4H-SnS2 (P63mc): theory against experiment

Band gap. Calculations give 0.98 eV with PBEsol, 2.39 eV with GW (G0W0 from r2SCAN), 0.87 eV with LDA, 1.58 eV with r2SCAN, 2.34 eV with mTASK, 2.02 eV with MVS, 1.03 eV with PBE, 2.12 eV with MGGAC, 3.02 eV with r2SCAN0, 1.86 eV with HSEsol, 2.50 eV with PBE0, 1.93 eV with GW (G0W0 from PBE), 1.33 eV with SCAN and 1.97 eV with HSE06. Measurements give 2.22 eV (4-layer polytype, optical absorption).

Lattice constant a. Calculations give 3.662 Å with r2SCAN+rVV10, 3.658 Å with r2SCAN+D3(BJ), 3.648 Å with HSE06+D3, 3.666 Å with PBE+D3(BJ), 3.685 Å with rev-vdW-DF2 and 3.74 Å with rVV10. Experiment gives 3.647 Å (4-layer polytype) and 3.645 Å (4H).

Lattice constant c. Calculations give 11.64 Å with PBE+D3(BJ), 12.17 Å with HSE06+D3, 11.76 Å with rev-vdW-DF2, 11.72 Å with rVV10, 11.94 Å with r2SCAN+rVV10 and 11.9 Å with r2SCAN+D3(BJ). Measurements give 11.8 Å (berndtite-4H), 11.812 Å (4-layer polytype, X-ray diffraction) and 11.811 Å (4-layer polytype).